crystal; space group; system; functional; remark; result; experimental value
CGe5; P-3m1, #164; neutral C self-interstitial, 36-atom cell; r2SCAN+rVV10; doubtful: the moment doesn't fit the electron count, so bands are partly filled on this k-mesh; "M_tot per cell 0.625 Bohr magnetons; largest on-site spin moment 0.315 Bohr magnetons"; -
As2BaHfO8; C2/m, #12; -; MACE-MPA-0 (machine-learned potential); -; E_f -2.39 eV/atom; -
(100)-oriented O8Rb surface; C2/m, #12; 10.5 Å film; TM; -; average DOS within approximately ±0.2 eV of the Fermi level 0.388 states/eV per atom; -
ZnWO4; P2/c; Mo substituting for W, 1 in 4; HSE; -; "calculated largest eigenvalue gap in the neighborhood of the Fermi level 4.209 eV; calculated energy of the lowest unoccupied state relative to the highest occupied state 4.209 eV"; -
Cr3MnTa2; Cmmm, #65; -; mBEEF; -; average DOS within approximately ±0.4 eV of the Fermi level 0.725 states/eV per atom; -
MnNi9Pt2; -; (0001) slab, about 12 Å thick ({111} on the underlying cubic axes), with Pd for the outermost Ni; HISS; doubtful; average DOS within approximately ±0.2 eV of the Fermi level 0.239 states/eV per atom; -
NpSeO5; -; sheet; GGA-PBEsol; -; EA 5.56 eV; -
Ga5GeHf6Ta4; C2, #5; middle pair; r²SCAN; -; "average DOS within approximately ±0.4 eV of the Fermi level 0.406 states/eV per atom; defect pairing energy (negative when pairing is favourable) 0.027 eV"; -
AuBaGe; P6_3/mmc, #194; substitutional In on the Au site, 1 in 8; optB88-vdW; -; average DOS within approximately ±0.4 eV of the Fermi level 0.662 states/eV per atom; -
Mn6Ge2P; P-62m; -; HSEsol; -; "average DOS within approximately ±0.2 eV of the Fermi level 0.394 states/eV per atom; spin polarization around the Fermi energy -8.06 %; largest on-site spin moment 3.649 Bohr magnetons"; -
O8Si2Sr3V; P-3m1, #164; neutral vanadium antisite on the Si site, 42-atom cell; r²SCAN; -; "M_tot per cell 10 Bohr magnetons; largest on-site spin moment 2.198 Bohr magnetons"; -
Ge2NSc2V2; I4/mmm, #139; substitutional Sn on the Ge site, 1 in 10; HISS; doubtful: the cell isn't fully relaxed; average DOS within approximately ±0.4 eV of the Fermi level 0.388 states/eV per atom; -
(110)-oriented FeIr2Rh surface; Pmm2, #25; 6.5 Å film; HSE; not the ground state; calculated Eg 0.00 eV; -
LiBaAlF6; P312; (11-20) surface, 7.7 Å film; r²SCAN; -; "average nearest-neighbor distance ⟨dNN⟩ 1.851 Å; z_max − z_min of the slab's atomic positions 7.000 Å; shortest interatomic distance d_min 1.725 Å"; -
RhCoCuAl3; Amm2; (010) surface, 6.2 Å film; GGA-PBEsol; -; E_surf 1.69 J m⁻²; -
Y5Au4Al; P4/mmm; (101) surface, 13.9 Å film; HSE; -; average DOS within approximately ±0.2 eV of the Fermi level 0.563 states/eV per atom; -
(110)-oriented As3Y2Zr surface; I4/mmm, #139; 8.4 Å film; GGA-PBEsol; -; average DOS within approximately ±0.2 eV of the Fermi level 0.285 states/eV per atom; -
Ba3NaO6Ta; R-3c, #167; substitutional Zr on the Ta site, 1 in 4; r²SCAN; -; "M_tot per cell 1 Bohr magnetons; largest on-site spin moment 0.087 Bohr magnetons"; -
CrMnO4; Cmcm; In substituting for Cr, 1 in 6; PBEsol+DMFT; not the ground state; "max. long-lived d moment (PM state) 4.454 Bohr magnetons; maximum equal-time d-shell moment 4.521 Bohr magnetons"; -
MoSe8TiZr2; C2/m, #12; two-dimensional crystal, 2 layers; rVV10; -; average DOS within approximately ±0.2 eV of the Fermi level 0.554 states/eV per atom; -
Co2IrSc4; R-3m, #166; -; HSE; -; average DOS within approximately ±0.4 eV of the Fermi level 0.502 states/eV per atom; -
S4Se4TaW3; Imm2, #44; neutral Se antisite on the S site (next to 1 Ta and 2 W), 24-atom cell; r²SCAN; -; average DOS within approximately ±0.4 eV of the Fermi level 0.255 states/eV per atom; -
In5As3Sb2; C2/m; -; HISS+SOC; -; calculated Eg 0.00 eV; InAs0.6Sb0.4 (random alloy without CuPt ordering, F-43m): band gap = 0.12 eV (film, 13 K, photoluminescence)
NbTa6; -; (100) slab, about 10 Å thick ({210} on the underlying cubic axes); HSE; -; calculated Eg 0.00 eV; -
PdSb4Si2Ti8; C2, #5; neutral vacancy on the Si sublattice, 30-atom cell; r²SCAN; -; average DOS within approximately ±0.4 eV of the Fermi level 0.927 states/eV per atom; -
CrMo2C2; C2/m; -; r2SCAN+SOC; -; net magnetic moment μ 0.41 μB per atom; -
(10-10)-oriented GeNi4SiSr2 surface; P-3m1, #164; 10.5 Å film; HISS; -; vacuum work function 3.28 eV; -
pyrite-type magnesium dioxide; -; substitutional Sb on the Mg site, 1 in 16; HSE; -; ΔE_sub 8.46 eV; -
CoNbNiRu; Pmmm, #47; neutral vacancy on the Nb sublattice, 32-atom cell; GGA-PBEsol; -; "mean outward NN displacement Δr around the defect -0.072 Å; maximum atomic displacement in the host lattice 0.119 Å"; -
Cu3Au-type InPt3; -; substitutional Ag on the Pt site, 1 in 24; r²SCAN; -; average DOS within approximately ±0.4 eV of the Fermi level 0.640 states/eV per atom; -
O3SbTl; R-3, #148; substitutional F on the O site, 1 in 18; BLYP; -; "M_tot per cell 1 Bohr magnetons; largest on-site spin moment 0.278 Bohr magnetons"; -
NaHf3O6; Cm; -; SevenNet-0 (machine-learned potential); -; E_f -3.11 eV/atom; -